DFT results

stannite copper cadmium tin sulfide (I-42m) was studied in DFT (r2SCAN) (remark: without LO-TO splitting), where its top optical phonon equals 346 cm⁻¹. Experimentally, HfO2 (amorphous) has a band gap of 5.7 eV (electron energy loss spectroscopy). Within GW (G₀W₀@PBE), anatase hafnium oxide is found to have a calculated band gap of 6.3 eV. As measured, Ir5La (P6/mmm) has a volume of 17.63 Å³/atom (diffraction). Ir5La (P6/mmm) was studied in DFT (PBEsol), where its volume equals 18 Å³ per atom. GaN3ScY (Imm2) (pressurized to 10 GPa) was studied in DFT-LDA, where its hole mass (harmonic mean over directions) equals 0.458 m_e. Within PET-OMAD-S (machine-learned potential), SnSiO4 (R-3m) (at 8 GPa) is found to have a volume of 20 Å³ per atom. 3R-molybdenum disulfide (R3m) (+1.5% (0001) biaxial strain) was studied in DFT-LDA, where its energy relative to the unstrained cell equals 6.850 meV/atom and its mean in-plane stress, positive in tension equals 4.274 GPa. Within DFT (PBE), NbSe2TaTe2 (P-6m2) (remark: doubtful: it includes the strain energy of another functional's geometry) is found to have an energy of formation of -0.5 eV per atom. Measurements on SrTiO3 (Pm-3m) find a band gap of 3.2 eV (cubic perovskite). cubic SrTiO3 (Pm-3m) was studied in DFT (r2SCAN), where its calculated band gap equals 2.3 eV. LiNaNb2O6 (R3) was studied in DFT (PBEsol), where its lattice constant a equals 5.341 Å, its lattice constant c equals 13.81 Å, its density equals 4.550 g/cm³, its mean distance to the nearest neighbour equals 1.957 Å, its shortest distance from Nb to its first shell of neighbours equals 1.884 Å and its longest distance from Nb to its first shell of neighbours equals 2.113 Å. A nanosheet of hafnium disulfide was studied in DFT (r2SCAN), where its electron affinity equals 5.1 eV. Within rev-vdW-DF2, cubic perovskite CaHfO3 (Pm-3m) is found to have a mean electron mass of 0.51 electron masses. Within SevenNet-l3i5 (machine-learned potential), Ge6HfSi5 (Cm) is found to have a bulk modulus of 66 GPa.